chalcopyrite AgGaS2 [I-42d]
functional: B3LYP
calculated band gap: 2.53 eV
experiment: band gap 2.62 eV (298 K)

SnSi₃ [P3m1]
functional: HSE12s
calculated band gap: 0.40 eV

Ca₄ClF₇ [Pm]
functional: PBEsol
calculated band gap: 5.88 eV

TaAu₅ [C2/m]
functional: r²SCAN
calculated band gap: 0.00 eV

Pb4S3Te [C2/m]
functional: HSE03
calculated band gap: 0.85 eV

half-Heusler ZrPtPb, on the lattice of ZrPtSn
functional: MS2
calculated band gap: 0.90 eV

Zr₄SnC₂As [P-6m2]
functional: r²SCAN
calculated band gap: 0.00 eV

BaAg₃Pb [I4mm]
functional: r²SCAN
calculated band gap: 0.00 eV

rhombohedral perovskite LaGaO₃
functional: TASK
calculated band gap: 5.43 eV
experiment: LaGaO3 (orthorhombic perovskite, Pnma): band gap 4.4 eV

LiBaScAs2 [I-4m2], on the lattice of LiBaScP2
functional: PBEsol
calculated band gap: 0.41 eV

AgGaSe₂ [P-4m2]
functional: evGW0@r²SCAN
calculated band gap: 0.89 eV
experiment: AgGaSe2 (I-42d): band gap 1.83 eV

CsNbO3 [P4mm]
functional: evGW0@PBEsol
calculated band gap: 3.58 eV

LaCoSb2 [P4/nmm]
functional: PBEsol
calculated band gap: 0.00 eV

GeO [P4/nmm]
functional: HSE06
calculated band gap: 1.45 eV

Al2BP3 [P3m1], +3% uniaxial strain along [0001], other dimensions held
functional: DD-RSH-CAM
calculated band gap: 1.67 eV

AgCuHgSnS₄ [I-4], +1.5% biaxial strain in the (100) plane
functional: HSE06
calculated band gap: 0.79 eV